H2AlCl5 (No. 1) by r2SCAN (remark: doubtful: it includes the strain energy of another functional's geometry) => energy of formation -1.14 eV/atom
C4H10N4S2 (P-1), at 4 GPa by HSE06+D3 => volume 8.4 Å³/atom
MgAg2SnSe4 (I-42m) by SCAN => mean electron mass 0.08 m_e
Hf$_{6}$GaSi (P$\bar{6}$m2, hexagonal) by r2SCAN => density 12.46 g/cm³, mean distance to the nearest neighbour 2.962 Å, lattice constant a 6.059 Å, lattice constant c 4.901 Å, mean distance from the Hf site to its 12 nearest neighbours 3.024 Å
C$_{18}$H$_{10}$S$_{4}$ (P$\bar{1}$, triclinic), at p = 4 GPa by PET-OMAD-S+D3(BJ) (machine-learned potential) => volume 9.5 Å³/atom
SiGeS4 (I-4) by r2SCAN => calculated band gap 2.80 eV
BaCrO$_{4}$ (I4$_{1}$/a, tetragonal), -1% [100] uniaxial strain by PET-MAD-S 1.6 (machine-learned potential) => volume 15.6 Å³/atom; vs lab value: unstrained BaCrO4 (Pnma): volume 15.38 Å³/atom (diffraction)
AuPt5 (C2/m), at 16 GPa by TM => density of states within about 0.2 eV of the Fermi level 1.358 states/eV per atom